## Li2BaSrSb2 (P-3m1)
DFT-PBEsol results
remark: without LO-TO splitting
highest-frequency Γ mode without LO–TO splitting: 351 cm-1

## Co3PdNi2 (P4/mmm), (110) surface, 7.1 Å film
DFT-HSE06 results
remark: doubtful: the cells may be in different spin or electronic states, so their differences needn't come from the stated change
N(E) within ~0.2 eV of E_F: 0.193 states/eV per atom
maximum local spin moment: 2.416 μB

## Nb2CSSe, neutral Nb vacancy (6-fold site) in a sheet, 35-atom cell
DFT-PBEsol results
remark: doubtful
work function φ: 5.2 eV

## monoclinic V6C5 (C2/m)
vdW-DF2 results
N(E) within ~0.4 eV of E_F: 0.503 states/eV per atom

## Ba2LuBiO6 (R-3), zirconium substituting for bismuth (Zr_Bi), substitution level 1/4
DFT-HSE06 results
computed largest spacing between adjacent energy levels near the Fermi level: 2.874 eV
computed energy of the lowest unoccupied state relative to the highest occupied state: 0.000 eV
net spin magnetisation per cell: 1 μB
maximum local spin moment: 0.140 μB

## CaPt3B (P-31m), neutral argon interstitial (Ar_i), 30-atom host supercell
rMS-RPBEl results
N(E) within ~0.4 eV of E_F: 0.293 states/eV per atom

## Cd7ZnSe5Te3 (P3m1), phosphorus substituting for selenium (P_Se) (site 3 of 5), substitution level 1/15
DFT-HSE06 results
energy of substitution: 2.4 eV

## Nb3MoCo8 (Cm), neutral Nb-on-Co antisite (site 6 of 6), 36-atom cell, from the pure elements
SevenNet-l3i5 (machine-learned potential) results
defect formation energy: 0.6 eV

## PdSn (P6_3/mmc)
SevenNet-l3i5 (machine-learned potential) results
volume: 21 Å3/atom
experiment: PdSn (Pnma): volume 18.74 Å³/atom (diffraction)

## Nb4Mo (I4/m), (100) surface plane, d_slab = 10.9 Å
optB88-vdW results
work function φ: 3.6 eV

## Pd6InBi2 (P-62m)
DFT-PBEsol results
volume: 18 Å3/atom

## Ge2SeTe (Pmc21)
MS2 results
computed smallest direct gap: 0.825 eV